When the (101) facet of Sr₃Cu₂Fe₂O₅S₂ (space group I4/mmm) (FeO termination above O, from the bulk band edges) is calculated with hybrid DFT (HSE06), the EA is 2.77 eV.

We ran hybrid DFT (HSE06) on the (001) surface of Ba4Ru3O10 (space group Cmce) (ending in half a plane of O over RuO2, from the bulk band edges) and found that its EA is 3.60 eV.

When the (010) surface of LuBiO4 (space group C2/c) (ending in 2 O over Lu, from the bulk band edges) is calculated with DFT (r2SCAN), the EA is 6.80 eV.

When the (001) facet of monoclinic HfMo₂O₈ (space group C2/c) (O termination above O and O, from the bulk band edges) is calculated with hybrid DFT (HSE06), the EA is 4.83 eV.

When the (210) surface of Mn3SiO4F2 (space group Pnma) (ending in Mn over F (out of OF), O (out of OF) and MnSiO2, from the bulk band edges) is calculated with r2SCAN+U, the EA is 2.08 eV.

When the (100) surface of CaAgF3 (space group Pnma) (ending in 2 F over AgF, from the bulk band edges) is calculated with DFT (r2SCAN), the EA is 3.54 eV.

We ran r2SCAN+U on the (101̄0) facet of BaNiF₆ (space group R3̄m) (F (out of 3 F) termination above 2 F (out of 3 F) and BaNi, from the bulk band edges) and found that its EA is 7.09 eV.

When the (110) facet of Ca₃In₂P₄ (space group Pnnm) (P termination above In, Ca and P, from the bulk band edges) is calculated with hybrid DFT (HSE06), the EA is 3.21 eV.

We ran hybrid DFT (HSE06) on the (110) facet of grossite (CaAl₄O₇) (O termination above Al, a half layer of O and Al, from the bulk band edges) and found that its EA is 3.49 eV.

When the (100) facet of Sr₆SnO₈ (space group Fm3̄m) (Sr₂SnO₄ termination above O, from the bulk band edges) is calculated with hybrid DFT (HSE06), the EA is 1.28 eV.

When the (100) facet of Rb₂MoS₄ (space group Pnma) (RbS₂ termination above S, a half layer of Mo and Rb, from the bulk band edges) is calculated with r2SCAN+rVV10, the EA is 4.13 eV.

When the (110) surface of K3BP2 (space group C2/c) (ending in KP over K, from the bulk band edges) is calculated with hybrid DFT (HSE06), the EA is 0.93 eV.

When the (010) surface of SnO (space group Pmn21) (ending in Sn over O, from the bulk band edges) is calculated with r2SCAN+rVV10, the EA is 3.44 eV. Experiment gives SnO (P4/nmm) an electron affinity of 3.8 eV (printed film about 4 nm thick, UPS).

We ran hybrid DFT (HSE06) on the (011) facet of K₂Ca(SO₄)₂·H₂O (space group P2₁/m) (H (out of H2O) termination above O, OH (out of H2O) and O, from the bulk band edges) and found that its EA is -0.14 eV.

We ran hybrid DFT (HSE06) on the (001) facet of K₂NiO₂ (space group I4/mmm) (K termination above O, from the bulk band edges) and found that its EA is 0.39 eV.

When the (011) facet of In(SeO₃)(OH) (space group P1̄) (SeO (out of SeO₂) termination above O, O (out of SeO₂) and InO, from the bulk band edges) is calculated with DFT (r2SCAN), the EA is 2.99 eV.

We ran DFT (r2SCAN) on the (101̄1) facet of ScCrN₂ (space group R3̄m) (a half layer of Cr termination above N, from the bulk band edges) and found that its EA is 2.79 eV.

When the (100) surface of Zn2SeS (space group P-4m2) (ending in ZnS over ZnSe, from the bulk band edges) is calculated with hybrid DFT (HSE06), the EA is 3.60 eV.

We ran DFT (r2SCAN) on the (120) surface of V4Co5Sb5 (space group I-4) (ending in V4Co5Sb5 over V4Co5Sb5, from the bulk band edges) and found that its EA is 3.92 eV.

When the (010) facet of AgHgPS₄ (space group Pc) (S termination above HgS, from the bulk band edges) is calculated with DFT (r2SCAN), the EA is 4.24 eV.

We ran r2SCAN+rVV10 on the (001) facet of Ag₂Sn₃Se₄ (space group C2/m) (Ag termination above Se, from the bulk band edges) and found that its EA is 4.70 eV.

When the (010) facet of SmBr₃ (space group Cmcm) (Br termination above 2 Br, from the bulk band edges) is calculated with hybrid DFT (HSE06) (remark: 4f levels left out), the EA is 3.80 eV.

We ran DFT (r2SCAN) on the (110) facet of FeSi₆₄ (space group P4̄3m) (16 Si termination above 16 Si and 16 Si, from the bulk band edges) and found that its EA is 4.74 eV.

When the (101̄0) facet of ZnTe (space group P6₄22) (a half layer of Zn₂Te₂ termination above ZnTe, from the bulk band edges) is calculated with r2SCAN+rVV10, the EA is 4.09 eV. Measurements on ZnTe (F-43m) find an electron affinity of 3.53 eV.